Simulation summary

PBE+D3(BJ) gives GaAlB<sub>2</sub>N<sub>4</sub> (P-6m2) (at 1 GPa) an atomic volume of 11.0 A^3/atom.

DFT (PBEsol) predicts that B20 MnSi (-0.8% uniaxial strain along [111]) has an atomic volume of 11.1 A^3/atom. In the lab, unstrained MnSi (P213) shows a volume of 11.82 Å³/atom (diffraction).

DFT (r2SCAN) gives Sr2ZrPbO6 (P4/mmm) an atomic volume of 14.8 A^3/atom.

MACE-MPA-0 (machine-learned potential) gives ordered InP<sub>0.5</sub>As<sub>0.5</sub> (P3m1) an atomic volume of 28.1 A^3/atom.

MACE-MPA-0 (machine-learned potential) gives Bi<sub>4</sub>O<sub>4</sub>SeTe (C2/m) (+3% uniaxial strain along [001]) an atomic volume of 20.0 A^3/atom.

DFT (PBEsol) gives L10 NiFe (P4/mmm) (+1% uniaxial strain along [100]) an atomic volume of 10.8 A^3/atom. Experimentally, unstrained NiFe (P4/mmm) has a volume of 11.49 Å³/atom (diffraction).

PET-OMat-S (machine-learned potential) gives antiperovskite Co<sub>3</sub>InN an atomic volume of 11.4 A^3/atom.

DFT (PBE) gives HfZrTi<sub>2</sub>O<sub>8</sub> (I-4m2) an atomic volume of 12.4 A^3/atom.

BLYP+D3 gives NaMg<sub>4</sub>LaP<sub>4</sub> (P2/m) an atomic volume of 22.1 A^3/atom.

DFT (r2SCAN) predicts that LaPtSn (F-43m) has an atomic volume of 27.0 A^3/atom. In experiments on LaPtSn (Pnma), the volume is 23.63 Å³/atom (diffraction).

DFT (PBE) gives FeAg (P4/mmm) an atomic volume of 15.0 A^3/atom.

PET-OMAD-S (machine-learned potential) predicts that Y<sub>2</sub>Sc<sub>2</sub>GaN<sub>5</sub> (C2/m) has an atomic volume of 12.2 A^3/atom.

Tersoff (force field) gives hexagonal GaN (+0.75% biaxial strain in the (0001) plane) an atomic volume of 11.5 A^3/atom. In the lab, unstrained GaN (P63mc) shows a volume of 11.52 Å³/atom (diffraction).

PBE+D3(BJ) gives Lu<sub>2</sub>Bi<sub>2</sub>AsCl (P3m1) an atomic volume of 27.5 A^3/atom.

SevenNet-l3i5 (machine-learned potential) predicts that BN (F-43m) (at 1.5 GPa) has an atomic volume of 5.9 A^3/atom. Experimentally, BN (F-43m) at ambient pressure has a volume of 5.91 Å³/atom (diffraction).

GFN1-xTB (tight binding) gives YGa<sub>3</sub>N<sub>4</sub> (Pc) an atomic volume of 11.8 A^3/atom.